Computed values

* ScTi3O (space group Pm-3m): r²SCAN cell volume per atom 15 A^3/atom
* InNbO$_{3}$ (space group No. 12): HSE cell volume per atom 17 A^3/atom
* MnP-type CoP: r2SCAN+rVV10 cell volume per atom 11 A^3/atom [measured: volume = 11.66 Å³/atom (diffraction)]
* BaNd2CuO5 (space group P4/mbm): r²SCAN cell volume per atom 15 A^3/atom [measured: volume = 14.49 Å³/atom (diffraction)]
* C15b Laves phase MgCu$_{4}$Sn: r²SCAN cell volume per atom 14 A^3/atom
* BiNb$_{3}$O$_{9}$ (space group No. 11): HSE cell volume per atom 13 A^3/atom
* MgCdZn2Te4 (space group I-42m): r²SCAN cell volume per atom 31 A^3/atom
* B2 TiRu (space group Pm-3m): r²SCAN cell volume per atom 14 A^3/atom [measured: volume = 14.47 Å³/atom (diffraction)]
* Mg$_{3}$ZnTe$_{4}$ (space group No. 215): HSE cell volume per atom 33 A^3/atom
* Ta2Pd3Se8 (space group Pbam): r2SCAN+rVV10 cell volume per atom 22 A^3/atom
* Sr11Lu24MgO48 (space group Imm2): r²SCAN cell volume per atom 14 A^3/atom
* SF$_{4}$ (space group No. 19): r2SCAN+rVV10 cell volume per atom 14 A^3/atom
* Cu (space group Fm-3m): r²SCAN cell volume per atom 11 A^3/atom [measured: volume = 11.83 Å³/atom (diffraction)]
* Er$_{4}$S$_{3}$ (space group No. 166): r²SCAN cell volume per atom 22 A^3/atom
* Y$_{8}$Si$_{11}$N (space group No. 44), without spin polarization: r²SCAN cell volume per atom 20 A^3/atom
* Ca3PdCu (space group P21/m): r2SCAN+rVV10 cell volume per atom 25 A^3/atom
* Ba$_{6}$Mg$_{23}$ (space group No. 225): r²SCAN cell volume per atom 30 A^3/atom
* Cs2MnTe2 (space group Ibam): r2SCAN+rVV10 cell volume per atom 43 A^3/atom [measured: volume = 43.20 Å³/atom (diffraction)]
* SrYCuTe3 (strontium yttrium copper telluride) (space group Pnma, orthorhombic): r2SCAN+rVV10 cell volume per atom 29 A^3/atom
* Ba24RuV7O40 (space group I-4m2): r2SCAN+U cell volume per atom 18 A^3/atom
* Sr$_{24}$Nb$_{15}$O$_{60}$(PO$_{4}$) (space group No. 160): r²SCAN cell volume per atom 15 A^3/atom
* KSnBr$_{3}$ (space group No. 62): r2SCAN+rVV10 cell volume per atom 32 A^3/atom
* Er2Ni2Al (space group Immm): r²SCAN cell volume per atom 18 A^3/atom
* Ag$_{4}$In$_{4}$(TeO$_{4}$)(SeO$_{4}$)$_{7}$ (space group No. 8): r2SCANh cell volume per atom 15 A^3/atom